First-principles data

According to HISS, ZrCoSi (#62) ((100) biaxial strain, ε = +1.5%) has a mean atomic volume of 14.7 Å³ per atom.
According to r2SCAN, Sc6PtAl2 (#189) has a mean atomic volume of 21.6 Å³ per atom.
According to MACE-MPA-0 (machine-learned potential), Sr2TaNbN2O4 (P4cc) has a mean atomic volume of 13.6 Å³ per atom.
According to r2SCAN, HfWNbC3 (#156) has a mean atomic volume of 11.3 Å³ per atom.
At the r2SCAN level, Cd2Sn2HgTe5 (#2) shows a mean atomic volume of 29.6 Å³ per atom.
According to PET-MAD-S 1.6 (machine-learned potential), Sc2Rh6B (#225) has a mean atomic volume of 14.1 Å³ per atom.
At the HSE06+D3 level, Sb4S3Se2Te (#156) (ε_[1-100] = -0.75%, uniaxial) shows a mean atomic volume of 26.8 Å³ per atom.
At the EAM (force field) level, Zr2TaCu3 (P4/mmm) shows a mean atomic volume of 15.6 Å³ per atom.
At the r2SCAN level, LaCuV2O7Cl (#123) shows a mean atomic volume of 12.9 Å³ per atom.
According to MACE-MPA-0 (machine-learned potential), WMo2CrC4 (#38) has a mean atomic volume of 9.9 Å³ per atom.
At the r2SCAN level, MgPb4S5 (R-3m) shows a mean atomic volume of 24.8 Å³ per atom.
According to PET-OMAD-S+D3(BJ) (machine-learned potential), C8H20Cu2I2N4S4 (P-1) has a mean atomic volume of 11.2 Å³ per atom. When it is measured, the volume is 12.75 Å³/atom (296 K, diffraction).
According to r2SCAN, ScBN2 (#156) has a mean atomic volume of 10.2 Å³ per atom.
At the WC level, BaTiV2O8 (#164) shows a mean atomic volume of 15.3 Å³ per atom.
According to r2SCAN, BaAg2SnSe4 (P-42c) has a mean atomic volume of 28.2 Å³ per atom. In the lab, BaAg2SnSe4 (I222) shows a volume of 27.81 Å³/atom (298 K, diffraction).
At the SevenNet-l3i5+D3(BJ) (machine-learned potential) level, RbKH2I4 (#97) shows a mean atomic volume of 34.6 Å³ per atom.
At the r2SCAN level, B2Al5P7 (R3m) (at 6 GPa) shows a mean atomic volume of 17.1 Å³ per atom.
According to PBEsol, InGaO3 (#15) has a mean atomic volume of 12.4 Å³ per atom. Experiment gives InGaO3 (P63/mmc) a volume of 11.42 Å³/atom (diffraction).
According to BEEF-vdW, Hf2TeSe6 (#162) has a mean atomic volume of 29.0 Å³ per atom.
At the LDA level, Ba2SnTiO6 (#225) shows a mean atomic volume of 13.0 Å³ per atom.
According to PET-OMat-S (machine-learned potential), Ag2TiS3 (#36) has a mean atomic volume of 23.0 Å³ per atom.
According to HSEsol, Co4PtNi (#187) has a mean atomic volume of 12.2 Å³ per atom.
According to MACE-MPA-0 (machine-learned potential), Sr3Sc2HfO9 (#164) has a mean atomic volume of 14.1 Å³ per atom.
At the rev-vdW-DF2 level, AsN2F5 (#71) (remark: doubtful: two programs disagree under rev-vdW-DF2) shows a mean atomic volume of 15.7 Å³ per atom.